{"formula": "cubic K2PdBr6", "xc": "r²SCAN with spin-orbit coupling", "r²SCAN band gap including spin–orbit coupling [eV]": 0.44}
{"formula": "silver bismuth iodide (AgBiI4)", "sg": "Imma", "xc": "r²SCAN with spin-orbit coupling", "r²SCAN band gap including spin–orbit coupling [eV]": 0.71, "measured": "AgBiI4 (rudorffite, hexagonal setting, R-3m): band gap 1.72 eV (powder, UV-vis diffuse reflectance)"}
{"formula": "sodium bismuth sulfide (NaBiS2)", "sg": "C2", "xc": "r²SCAN with spin-orbit coupling", "r²SCAN band gap including spin–orbit coupling [eV]": 0.44, "measured": "NaBiS2 (alloy, Fm-3m): band gap 1.4 eV (nanostructure, optical absorption)"}
{"formula": "AgBiSeCl2", "sg": "Cmcm", "xc": "r²SCAN with spin-orbit coupling", "r²SCAN band gap including spin–orbit coupling [eV]": 0.95}
{"formula": "lead lutetium copper selenide (PbLuCuSe3)", "sg": "Cmcm", "xc": "r²SCAN with spin-orbit coupling", "r²SCAN band gap including spin–orbit coupling [eV]": 0.98}
{"formula": "KCaCl3", "sg": "Pnma", "xc": "r²SCAN with spin-orbit coupling", "r²SCAN band gap including spin–orbit coupling [eV]": 6.35}
{"formula": "Cs-Pb-Sn compound Cs4Pb4Sn5", "sg": "I4mm", "xc": "r²SCAN with spin-orbit coupling", "r²SCAN band gap including spin–orbit coupling [eV]": 1.30}
{"formula": "CsCuHfTe2S", "sg": "Cmcm", "xc": "r²SCAN with spin-orbit coupling", "r²SCAN band gap including spin–orbit coupling [eV]": 0.17}
{"formula": "nickel zirconium sulfide (NiZr2S4)", "sg": "Cm", "xc": "r²SCAN with spin-orbit coupling", "r²SCAN band gap including spin–orbit coupling [eV]": 0.16}